Computed values

MACE-MPA-0+D3(BJ) (machine-learned potential) run on hexagonal BiHg₂K₂Sb in P-6m2 (remark: doubtful: it relaxed to a cell whose proportions differ from the given one's by over 8%) finished: volume = 33.0 Å^3/atom
MACE-MPA-0+D3(BJ) (machine-learned potential) run on tetragonal GeO₂ in P4₂/mnm, at the lattice parameters of TiO₂ finished: G_Hill = 106.0 GPa, aggregate Young's modulus Y (VRH) = 248.8 GPa, single-crystal elastic constant C11 = 179.5 GPa, single-crystal elastic constant C12 = 44.41 GPa, single-crystal elastic constant C13 = 106.7 GPa, single-crystal elastic constant C33 = 401.4 GPa; vs experiment: unstrained GeO2 (P42/mnm): C12 = 188.2 GPa (single crystal, ultrasonics), C13 = 187.4 GPa (single crystal, ultrasonics); unstrained GeO2 (rutile structure, P42/mnm): shear modulus = 150.8 GPa (298 K, isotropic average), C11 = 337.2 GPa (298 K), C33 = 599.4 GPa (298 K); unstrained GeO2 (tetragonal, P42/mnm): Young's modulus = 378 GPa
MACE-MPA-0 (machine-learned potential) run on orthorhombic InCuSSe in Pmm2, uniaxially strained by -0.75% along [100] finished: E(ε) − E(0) = 0.253 meV atom⁻¹, longitudinal stress in uniaxial tension (+) or compression (−) = -0.460 GPa
GGA-PBEsol run on fluorite-type Al₂Pt in Fm-3m finished: volume = 17.1 Å^3/atom; vs experiment: volume = 17.20 Å³/atom (diffraction)
GGA-PBEsol run on tetragonal Ga₂NiO₄ in I4/mmm finished: density of states within about 0.2 eV of the Fermi energy = 0.324 states/eV per atom, spin polarisation near the Fermi level = 3.05 %, maximum local spin moment = 0.266 μB
rev-vdW-DF2 run on rhombohedral TiW₄ in R-3m finished: volume = 15.8 Å^3/atom
GGA-PBEsol run on B2 CsCl finished: volume = 33.7 Å^3/atom; vs experiment: volume = 34.84 Å³/atom (diffraction)
rev-vdW-DF2 run on orthorhombic Ge₂SbS₂I₃ in Cmcm finished: formation enthalpy = -0.48 eV per atom
GGA-PBEsol run on orthorhombic Pb₃SnSSe₂Te in Fmm2 finished: volume = 28.5 Å^3/atom
CHGNet 0.3.0 (machine-learned potential) run on tetragonal MoCrBiAgO₈ in I-4, -1% equibiaxial strain in (110) finished: volume = 13.4 Å^3/atom
GGA-PBEsol run on TiTaRu2Si4 in P2/m, on the lattice of TiTaNi2Si4 finished: density of states within about 0.2 eV of the Fermi energy = 0.639 states/eV per atom
HSE06@PBE run on trigonal Na₂BaS₂ in P-3m1 finished: calculated direct gap E_g,dir = 4.028 eV